Simulation summary

compound & space group & system & method & calculated smallest valence-to-conduction band separation at the same k-point [eV] & measured \\
\hline
CsTa₃O₆(SeO₃)₂ & P3̄m1 & geometry optimized with r2SCAN & HSE06 with spin-orbit coupling & 4.10 & - \\
rock-salt lead telluride & Fm3̄m & geometry: r2SCAN-rVV10 & HSE06 & 1.15 & smallest direct gap = 0.32 eV (rocksalt, 300 K, direct) \\
ZnSeO₃ (zinc selenite) & Pbca & - & HSE06+D3 & 5.89 & - \\
KFeO2 & Pbca & - & PBE+U & 2.96 & - \\
CsSbS₂ & P2₁/c & geometry: r2SCAN-rVV10 & HSE06 & 2.79 & - \\
crednerite (CuMnO₂) & - & - & r2SCAN0 & 3.46 & - \\
Ag2GeS3 & Cmc21 & - & PBE & 0.56 & smallest direct gap = 2.13 eV (powder, UV-vis diffuse reflectance) \\
Li₂EuGeS₄ & I4̄2m & - & HSEsol & 2.06 & - \\